crystal; space group; case; theory; remark; calculated bandgap energy [eV]; experiment
Cu2AgNi; P4mm; -; r2SCAN meta-GGA; -; 0.0; -
wurtzite indium monoantimonide; P63mc; (10-10) surface plane, 15.9 Å film; r2SCAN meta-GGA; -; 0.7; bulk InSb (sphalerite, F-43m): band gap = 0.18 eV (at Γ)
chalcopyrite cadmium germanium diarsenide; -; (110) surface plane, 6.4 Å film; DFT (PBE); -; 0.5; bulk CdGeAs2 (I-42d): band gap = 0.53 eV
L21 Ni2MnGe; -; (110) surface plane, 4.1 Å film; DFT (PBE); -; 0.0; -
PbMg; R-3m; (10-10) surface plane, 9.3 Å film; r2SCAN meta-GGA; -; 0.0; -
GaLi2PTe; P4/mmm; (110) surface plane, 10.2 Å film; DFT (PBEsol); -; 0.0; -
TiLiKN2; P-4m2; -; GW (G0W0 from PBEsol); -; 3.0; -
GaIn2Al3P3As3; Cm; -; HSE06@PBE; -; 2.1; -
wurtzite zinc monoselenide; P63mc; (10-10) surface plane, 14.0 Å film; HSE06+D3(BJ); -; 2.6; bulk ZnSe (wurtzite, P63mc): band gap = 2.8 eV (0 K, direct)
In2TeS; Pmn21; (100) surface plane, 4.2 Å film; HSE06 hybrid DFT; doubtful; 1.6; -
InGa5Se4S2; Cm; sheet, 1 layer; DFT-LDA; -; 2.0; -
Sn3Ge5S4Se4; Pm; freestanding sheet, 1 layer; r2SCAN+rVV10; -; 1.0; -
MgO; Fm-3m; (001) surface, 12.5 Å film; HSE06@PBE; -; 5.3; bulk MgO (rock-salt, Fm-3m): band gap = 7.8 eV (approximate)
iron disilicide; Fm-3m; (111) surface plane, 12.4 Å film; RPBE; -; 0.0; bulk FeSi2 (β, Cmce): band gap = 0.85 eV (direct, approximate)
Fe2CoPd; Pmma; -; MS2; -; 0.0; -
VNb2HfC4; R3m; -; r2SCAN meta-GGA; -; 0.0; -
BiCaS2F; P4/nmm; freestanding sheet, 2 layers; HSE06@PBE; doubtful: the k-points may have missed a band edge, or a crossing of bands; 0.9; -
3C-SiC; F-43m; -; optB88-vdW; -; 1.6; band gap = 2.3 eV (β, sphalerite, 298 K)
AlGaNP; P3m1; (11-20) surface plane, 7.0 Å film; HSE06 hybrid DFT; -; 2.0; -
PdAu; -; (11-20) film, about 8 Å thick; HSEsol; -; 0.0; -
CdCl2; R-3m; -; HSE06@PBE; -; 4.7; band gap = 6.4 eV (single crystal, near-normal-incidence reflectance)
Sn2ZnO5; Cmcm; -; HSE06@PBE; -; 2.5; -
GeNiSi; F-43m; (110) surface plane, 9.9 Å film; DFT (PBE); -; 0.0; -
SnHfSi2O8; P1; -; MS2; -; 3.6; -